First-principles data

Formula & Space group & System & Theory & Remark & Result & expt. \\
\hline
Hf$_{3}$Ge$_{2}$ & P4/mbm & neutral hafnium self-interstitial, 40-atom simulation cell, Ge-rich chemical potentials & DFT-PBEsol & - & defect formation energy 5.92 eV & - \\
ordered WSe$_{0.5}$Te$_{1.5}$ & P3m1 & neutral vacant selenium site, periodic cell with 24 atoms & PBE0@PBE & - & calculated largest spacing between adjacent energy levels near the Fermi level 1.449 eV; calculated HOMO-LUMO gap 1.449 eV & - \\
BiFeO$_{3}$ & R3c & (11$\bar{2}$0) face, 8.2 Å thick & DFT-PBEsol & not the ground state; doubtful: differences from other cells or methods may come from unequal k-meshes, smearings or other settings & highest spin magnetic moment among all atomic sites 2.704 μB & - \\
AlPO4 & P21 & (001) surface, 4.5 Å film & DFT-PBE & - & mean nearest-neighbor separation 1.577 Å; z$_{max}$ − z$_{min}$ of the slab's atomic positions 2.415 Å; minimum distance between any two atoms 1.533 Å & - \\
ordered WS$_{0.5}$Se$_{1.5}$ & P3m1 & neutral vacant selenium site (site 3 of 3), periodic cell with 24 atoms & PBE+D3(BJ) & - & average outward movement of the atoms coordinating the defect site -0.079 Å; max. displacement of host atoms 0.099 Å & - \\
t-Te & - & (0001) face, 11.9 Å thick & DFT (LDA) & - & mean nearest-neighbor separation 3.039 Å; z$_{max}$ − z$_{min}$ of the slab's atomic positions 9.467 Å; minimum distance between any two atoms 3.037 Å & - \\
SrPd$_{2}$Ge$_{2}$ & I4/mmm & (100) face, 4.4 Å thick & optB88-vdW & - & calculated bandgap 0.00 eV & bulk SrPd2Ge2 (I4/mmm): band gap 0 eV (a metal, no gap) \\
CsInF$_{3}$ & Fm$\bar{3}$m & - & PET-MAD-S 1.6 (machine-learned potential) & - & enthalpy of formation -2.76 eV/atom & - \\
Sn2PtS6 & P-3m1 & neutral Pt vacancy, 36-atom cell, from the pure elements & PBE+D3(BJ) & - & defect formation energy 3.77 eV & - \\
ZrPtSiGe & Pmm2 & - & DFT-r2SCAN & - & near-Fermi-level density of states (DOS, window half-width ≈ 0.4 eV) 0.452 states/eV per atom & - \\
In7Bi & P-6m2 & neutral In vacancy (site 2 of 3), 24-atom cell, In-rich & DFT-r2SCAN & doubtful: it includes the strain energy of another functional's geometry & defect formation energy 0.08 eV & - \\
AuSn$_{2}$ & Fm$\bar{3}$m & (111) face, 11.5 Å thick & DFT (LDA) & - & surface energy σ 0.54 J/m² & - \\
Na4SnO3 & P1 & neutral Na vacancy (site 4 of 4), 32-atom cell & MS2 & doubtful & net spin magnetisation per cell 0.964 μB & - \\
ilmenite ZnSnO$_{3}$ & - & germanium incorporated on the tin sublattice, on 1 of 8 sublattice sites & MACE-MPA-0 (machine-learned potential) & - & substitution energy 0.02 eV & - \\
PdNi & R-3m & (11-20) surface, 5.3 Å film & DFT (LDA) & - & magnetic moment 0.56 μ_B/atom & - \\
Li3Ga2 & R-3m & (0001) surface, 13.8 Å film & DFT-r2SCAN & doubtful: it includes the strain energy of another functional's geometry & surface energy σ 2.01 J/m² & - \\
Ta2Nb2C3 & R3m & Mn substituting for Nb (3-fold site), 1 in 8 & r²SCAN+rVV10 & - & substitution energy 1.05 eV & - \\
NbSi$_{3}$C$_{4}$ & P3m1 & - & DFT-PBE & - & near-Fermi-level density of states (DOS, window half-width ≈ 0.4 eV) 0.310 states/eV per atom & - \\
Mg$_{6}$TeSeO$_{12}$ & R$\bar{3}$ & - & MACE-MPA-0+D3(BJ) (machine-learned potential) & - & elastic modulus C$_{44}$ 75.73 GPa; maximum zone-centre phonon frequency ω$_{max}$ of the modelled cell 773.8 cm⁻¹; E$_{mix}$ (ref. Mg$_{3}$TeO$_{6}$ and Mg$_{3}$SeO$_{6}$, both R$\bar{3}$) 7.901 meV per atom; isotropic Poisson ratio (VRH) 0.275; aggregate compressional wave velocity V$_{P}$ 7.537 km s⁻¹; shear sound speed (polycrystalline) 4.202 km s⁻¹ & - \\
AgAl & P-3m1 & (10-10) surface, 10.3 Å film & DFT-r2SCAN & - & workfunction 4.39 eV & - \\
ordered Sc$_{0.5}$In$_{0.5}$N & P4/mmm & neutral vacant nitrogen site (next to 2 In and 4 Sc), 32-atom supercell, referenced to the pure elements & DFT-r2SCAN & - & defect formation energy 2.99 eV & - \\
CuSnO$_{2}$ & P4mm & two-dimensional structure, thickness 1 layer & DFT (LDA) & - & workfunction 5.43 eV & - \\
rutile TiO$_{2}$ & - & neutral hydrogen interstitial, 24-atom simulation cell, O-rich chemical potentials & DFT (LDA) & - & defect formation energy -0.03 eV & - \\
Au & - & indium substitutional, 12.5% In doping & LDA (VWN) & doubtful: the k-mesh, or the interpolation on it, may be too coarse & near-Fermi-level density of states (DOS, window half-width ≈ 0.4 eV) 0.298 states/eV per atom & - \\
ordered Hf$_{0.25}$Ti$_{0.25}$Zr$_{0.5}$O$_{2}$ & C222 & - & DFT-PBEsol & - & mean atomic volume 13.4 Å³/atom & - \\
hexagonal CdTe & - & (10$\bar{1}$0) face, 4.0 Å thick & AM05 & doubtful: it includes the strain energy of another functional's geometry & surface energy σ 0.20 J/m² & - \\
YSc2N3 & Immm & (010) surface, 4.6 Å film & DFT-PBEsol & - & VBM depth below vacuum 3.12 eV & - \\
FeTaN$_{2}$ & P$\bar{6}$m2 & - & MACE-MPA-0 (machine-learned potential) & - & mean atomic volume 10.4 Å³/atom & - \\
monoclinic In$_{2}$Ge$_{2}$O$_{7}$ & - & (110) face, 16.0 Å thick & PET-OMat-S+D3(BJ) (machine-learned potential) & - & surface energy σ 1.02 J/m² & - \\
cubic SrF2 & Fm-3m & (110) surface, 10.4 Å film & HSE06@PBE & - & VBM depth below vacuum 8.25 eV & SrF2 (Fm-3m): ionisation energy 10.96 eV (printed as work function, Fermi energy plus half the gap) \\
ordered YSc$_{1.5}$Al$_{0.5}$InN$_{4}$ & Pmm2 & - & r²SCANh & doubtful: it includes the strain energy of another functional's geometry & E$_{mix}$ (ref. Y$_{2}$Sc$_{3}$In$_{3}$N$_{8}$ and Y$_{2}$Sc$_{3}$Al$_{3}$N$_{8}$, both Pmm2) 5.837 meV per atom & - \\
YRe2GeC & Cmcm & - & DFT-PBEsol & - & near-Fermi-level density of states (DOS, window half-width ≈ 0.4 eV) 0.532 states/eV per atom & - \\